First-principles data

Crystal & Symmetry & System & measured & Theory & Remark & Result \\
\hline
Mn$_2$Fe$_4$Co & #160 & - & - & PET-OMat-S (machine-learned potential) & - & C$_{44}$ 71.51 GPa; Poisson's ratio (Hill) 0.065; polycrystalline P-wave velocity 4.382 km s⁻¹; speed of sound (shear waves, polycrystal) 2.989 km s⁻¹; θ$_D$ from elastic constants 437.6 K \\
HfSn2SiO8 & I-4m2 & neutral Hf vacancy, 48-atom cell, from the pure elements & - & r2SCAN meta-GGA & - & formation enthalpy 18.30 eV \\
D019 Fe$_3$Ge & - & Ni$_{\mathrm{Fe}}$ defect, 16.7% Ni doping & - & GGA-PBEsol & - & density of states within about 0.4 eV of the Fermi energy 0.853 states/eV per atom; spin polarization P close to the Fermi level -30.99 %; M$_{tot}$ per cell 10.6 μB; largest single-site spin moment (m$_{max}$) 2.186 μB \\
Ta$_2$Ni$_3$Al & #194 & (10$\bar{1}$0) surface, 8.4 Å slab & - & r2SCAN meta-GGA & - & specific surface energy 2.81 J m-2 \\
silver tetraiodomercurate & #111 & Cd$_{\mathrm{Hg}}$ defect, 16.7% Cd doping & Ag2HgI4 (I-4): band gap = 2.45 eV (nanostructure, diffuse reflectance) & HSE06 hybrid DFT & - & calculated largest gap near E$_F$ 2.244 eV; calculated HOMO-LUMO gap 2.244 eV \\
Ca$_2$TiRh$_4$As$_3$ & #115 & neutral Ca$_{\mathrm{i}}$ defect, 30-atom cell, μ$_i$ = μ$_i$(pure element) & - & PET-OMAD-S (machine-learned potential) & - & formation enthalpy 3.01 eV \\
V$_3$Ru$_2$Fe$_2$ & #166 & - & - & r2SCAN meta-GGA & doubtful & density of states within about 0.2 eV of the Fermi energy 0.954 states/eV per atom; spin polarization P close to the Fermi level -6.00 %; largest single-site spin moment (m$_{max}$) 2.679 μB \\
CdGaSbTe & #160 & Al$_{\mathrm{Ga}}$ defect, sublattice concentration 1/7 & - & r2SCAN meta-GGA & - & substitution energy -0.15 eV \\
Y4TeSSe4 & Cm & - & - & r2SCAN meta-GGA & - & alloy formation enthalpy from the C2/m parent compounds Y$_2$SSe$_2$ and Y$_2$TeSe$_2$ -1.069 meV/atom \\
L12 DyAl$_3$ & - & - & DyAl3 (phase not stated): density = 5.267 g/cm³ (X-ray density) & GGA-PBEsol & - & unit cell dimension a 4.202 Å; crystal density 5.449 g/cm3; mean nearest-neighbour distance 2.971 Å; shortest nearest-neighbor distance 2.971 Å \\
PbMn$_2$O$_6$ & #162 & (11$\bar{2}$0) surface, 9.8 Å slab & - & GGA-PBEsol & not the ground state & total magnetic moment per atom 0.45 Bohr magnetons per atom \\
SrLa$_2$S$_2$F$_4$ & #139 & (1 0 0) surface, 4.0 Å slab & - & r2SCAN meta-GGA & - & specific surface energy 0.58 J m-2 \\
Cu5Al2Si & I4/mmm & - & - & MACE-MPA-0 (machine-learned potential) & - & G$_{Hill}$ 42.22 GPa; E$_{VRH}$ 114.2 GPa; C$_{11}$ 200.5 GPa; C$_{12}$ 79.98 GPa; C$_{13}$ 114.4 GPa; C$_{33}$ 147.9 GPa \\
ZB indium phosphide & - & Ir$_{\mathrm{In}}$ defect, sublattice concentration 1/16 & - & DD-RSH-CAM & doubtful & M$_{tot}$ per cell 1.995 μB \\
In$_2$GaN$_3$ & #157 & neutral V$_{\mathrm{In}}$ defect (site 2 of 2), 36-atom cell, μ$_i$ = μ$_i$(pure element) & - & r2SCAN meta-GGA & - & formation enthalpy 5.90 eV \\
Ag$_2$VAsO$_6$ & #2 & Ti$_{\mathrm{V}}$ defect, sublattice concentration 1/4 & - & B3LYP & - & calculated largest gap near E$_F$ 2.240 eV; calculated HOMO-LUMO gap 0.619 eV; M$_{tot}$ per cell 1 μB; largest single-site spin moment (m$_{max}$) 0.318 μB \\
RhPdCuIn & #216 & Ag$_{\mathrm{Rh}}$ defect, sublattice concentration 1/8 & - & r2SCAN meta-GGA & - & unit cell dimension a 6.218 Å; mean distance between the dopant and its 8 nearest neighbours 2.744 Å; per-atom volume change ΔV/V$_0$ 0.981 % \\
Cs2NiH4 & I4/mmm & (100) surface, 15.2 Å film & - & r2SCAN meta-GGA & - & calculated bandgap 1.26 eV \\
PtAg & #164 & (10$\bar{1}$0) surface, 9.6 Å slab & - & r2SCAN meta-GGA & doubtful: the cells may differ in a second way, such as a distortion that only some of them made, so their differences needn't come from the stated change & density of states within about 0.2 eV of the Fermi energy 0.703 states/eV per atom \\
CoPd & - & thin film exposing the (0001) face, ≈8-Å-thick layer, film plane {111} in the underlying cubic frame & - & rMS-RPBEl & - & total magnetic moment per atom 1.10 Bohr magnetons per atom \\
Ti2Ru3Ga & P-3m1 & (10-10) surface, 3.7 Å film & - & rev-vdW-DF2 & - & E$_{vac}$ − E$_F$ 4.57 eV \\
SrCa$_3$Mg$_4$ & #123 & - & - & OFR2 & - & density of states within about 0.4 eV of the Fermi energy 0.845 states/eV per atom \\
MgYCuP$_2$ & #156 & (11$\bar{2}$0) surface, 12.0 Å slab & - & r2SCAN+D3(BJ) & - & ionisation energy 3.89 eV \\
Mg$_3$ZnO$_4$ & #15 & - & - & r2SCAN+D4 & - & calculated largest gap near E$_F$ 4.101 eV; calculated HOMO-LUMO gap 4.101 eV \\
Ta$_2$V$_3$Ni & #166 & neutral Vac$_{\mathrm{V}}$ defect, cell size N$_{atoms}$ = 24 & - & HSE06 hybrid DFT & - & density of states within about 0.4 eV of the Fermi energy 0.774 states/eV per atom \\
MgMnAu$_2$ & #225 & (1 1 0) surface, 4.5 Å slab & - & r2SCAN+rVV10 & - & density of states within about 0.2 eV of the Fermi energy 0.492 states/eV per atom; spin polarization P close to the Fermi level -23.79 % \\
Ca$_3$RuO$_6$ & #148 & neutral V$_{\mathrm{O}}$ defect (site 1 of 2), cell size N$_{atoms}$ = 40 & - & HSE06 hybrid DFT & - & calculated largest gap near E$_F$ 0.919 eV; calculated HOMO-LUMO gap 0.387 eV; M$_{tot}$ per cell 10 μB; largest single-site spin moment (m$_{max}$) 1.832 μB \\
LaTaN$_2$O & #26 & neutral O$_{\mathrm{i}}$ defect, 40-atom cell, μ$_i$ = μ$_i$(pure element) & - & vdW-DF2 & doubtful: it includes the strain energy of another functional's geometry & formation enthalpy 0.01 eV \\
Mo2Rh2Pt5 & C2/m & (001) surface, 15.6 Å film & - & PET-MAD-S 1.6 (machine-learned potential) & - & specific surface energy 2.92 J m-2 \\
Zn$_4$Sn$_3$SiP$_8$ & #5 & - & - & M06-SX & - & calculated bandgap 2.06 eV \\
Ca$_3$RhSn$_3$ & #12 & (0 0 1) surface, 14.2 Å slab & - & rVV10 & - & density of states within about 0.2 eV of the Fermi energy 0.567 states/eV per atom \\
MgZr$_3$N$_4$ & #139 & - & - & MACE-MPA-0 (machine-learned potential) & - & mean atomic volume 11.8 Å³/atom \\